We ran r2SCAN on the (100) surface of GdVO4 in I41/amd (7.2 Å film) and found that its surface energy is 0.61 J/m2. We ran r²SCAN50 on tetragonal LiCdPSe4 in I-4 and found that its calculated widest gap near the Fermi level is 5.283 eV and its calculated gap between filled and empty levels is 5.283 eV. When orthorhombic TaPt2(001) in Cmcm (11.8 Å thick layer) is calculated with MS-PBEl (remark: doubtful: it includes the strain energy of another functional's geometry), the surface energy is 1.93 J/m2. When monoclinic InAlPAs(010) in Cm (4.1 Å thick layer) is calculated with PBEsol, the electron affinity is 3.75 eV. When a neutral missing Al atom (v_Al) (next to 8 Al, 2 Mo, 1 Ta and 1 Ti) in orthorhombic TiTaMo2Al8 in Imm2 (supercell size: 36 atoms, reference: pure elements) is calculated with mBEEF (remark: doubtful: it includes the strain energy of another functional's geometry), the formation energy is 1.43 eV. When tetragonal VO(100) in P4/nmm (9.8 Å thick layer) is calculated with r²SCAN+D3(BJ), the surface energy is 1.09 J/m2. When a neutral missing Ga atom (v_Ga) in tetragonal Cu2MnGaSe4 in I-42m (supercell size: 32 atoms) is calculated with r²SCAN+rVV10, the density of states within about 0.4 eV of the Fermi level is 0.469 states/eV per atom, the spin polarisation near the Fermi level is 52.62 %, the net spin moment of the cell is 13.01 μB and the largest spin moment on one atom is 4.231 μB. We ran LDA on the (100) surface of MnFe2Ni3 in C2/m (11.1 Å film) and found that its magnetic moment is 1.76 μB/atom. When rhombohedral Ga4BP5(11-20) in R3m (5.6 Å thick layer) is calculated with r2SCAN, the ionization potential is 5.18 eV. We ran PET-MAD-S 1.6 (machine-learned potential) on trigonal HfZr2W3N6 in P3 and found that its shear modulus (Hill average) is 154.4 GPa, its Young's modulus (Hill average) is 392.1 GPa, its highest zone-centre vibration of the computed cell is 714.8 cm⁻¹, its energy of mixing from HfWN2 and ZrWN2 in the P-6 structure is -3.830 meV/atom, its Poisson's ratio (Hill average) is 0.270 and its longitudinal speed of sound in a polycrystal is 6.438 km/s. We ran PBEsol on a neutral missing Pt atom (v_Pt) (9-fold site) in tetragonal LaPt3Sb in I4mm (supercell size: 25 atoms, reference: pure elements) and found that its formation energy is 1.76 eV. We ran HSE06 on Li replacing Hg (Li_Hg) in trigonal HgZn2S2Se in P3m1 (substituted fraction x = 1/4) and found that its calculated widest gap near the Fermi level is 1.995 eV and its calculated gap between filled and empty levels is 0.000 eV. When the (10-11) surface of Y2C electride in R-3m (12.2 Å film) is calculated with r2SCAN, the work function is 2.86 eV. In experiments on Y2C (R-3m), the work function is 2.9 eV (polycrystal, photoelectron spectroscopy). When Co substituting for Te (site 2 of 5) in Ga7Te10 in R32 (1 in 20) is calculated with PBEsol, the net spin moment of the cell is 1 μB and the largest spin moment on one atom is 0.825 μB. We ran PBEsol on monoclinic Ga5P2As2Sb(100) in C2 (8.9 Å thick layer) and found that its electron affinity is 3.95 eV. We ran PBEsol on a neutral missing Se atom (v_Se) (3-fold site) in tetragonal Pd5Se8 in I-4m2 (Pd-rich case, periodic cell with 26 atoms) and found that its formation energy is 0.45 eV. When orthorhombic Mo2AlSiGe2 in Amm2 is calculated with HSE06, the density of states within about 0.4 eV of the Fermi level is 0.342 states/eV per atom. We ran rVV10 on a sheet of TiSn4Se10 in C2/m (2 layers) and found that its cleavage energy is 0.41 J/m2. We ran r2SCAN on a neutral missing Ta atom (v_Ta) in orthorhombic TaNb2N3 in Imm2 (supercell size: 24 atoms, reference: pure elements) and found that its formation energy is 4.05 eV. We ran HSE06 on tetragonal Cu2GaAsSe4(100) in I-42m (5.7 Å thick layer) and found that its calculated smallest direct gap is 0.573 eV. We ran N12-SX on Hf4TeSe3 in C2 and found that its calculated band gap is 0.00 eV. When orthorhombic Ir2Ni5Ga in Fmmm is calculated with r2SCAN, the bulk modulus is 245 GPa. We ran PBEsol on monoclinic Nb3VB4 in Pc and found that its volume is 10.7 Å³/atom. When monoclinic Sc4GeO8(100) in C2/m (10.1 Å thick layer) is calculated with PBEsol, the calculated smallest direct gap is 3.871 eV.